Calculated properties

Li2 O4 Rb2 Sn1 [C2/m, No. 12] by DD-RSH-CAM → calculated minimum direct energy gap 6.459 eV
CsPN2 [Fd-3m] by r²SCAN → calculated minimum direct energy gap 3.138 eV
Bi1 Li2 O4 Sb1 [P2/m, No. 10] by r2SCAN+D3(BJ) → calculated minimum direct energy gap 1.376 eV
As1 In4 P1 Sb2 [P-4m2, No. 115] by HISS+SOC → calculated minimum direct energy gap 0.398 eV, mh* (harmonic average over directions) 0.073 m_e
Ba4SeTe3 [Cmmm], on the lattice of Pb4SeTe3 by r²SCAN → calculated minimum direct energy gap 1.448 eV
Rb5AuI4 [I4/mmm], +0.5% biaxial strain in the (001) plane by GGA-PBEsol → calculated minimum direct energy gap 3.010 eV
zinc germanium nitride [R-3m, No. 166] by GGA-PBEsol → calculated minimum direct energy gap 1.029 eV [measured: ZnGeN2 (Pna21): band gap = 3.2 eV (powder, diffuse reflectance at room temperature)]
Ca1 Mg5 Sb4 [P-3m1, No. 164], at the lattice parameters of CaMg5As4 by MS1 → calculated minimum direct energy gap 1.708 eV